Sc2BC2 (I4/mmm): calculated and measured properties

Lattice constant c. Calculations give 10.6 Å with GGA-PBEsol, 10.67 Å with r²SCAN and 10.67 Å with GGA-PBE. In the lab it is 10.674 Å (diffraction).

Lattice constant a. Calculations give 3.33 Å with GGA-PBE, 3.34 Å with r²SCAN and 3.297 Å with GGA-PBEsol. Experiment gives 3.326 Å (diffraction).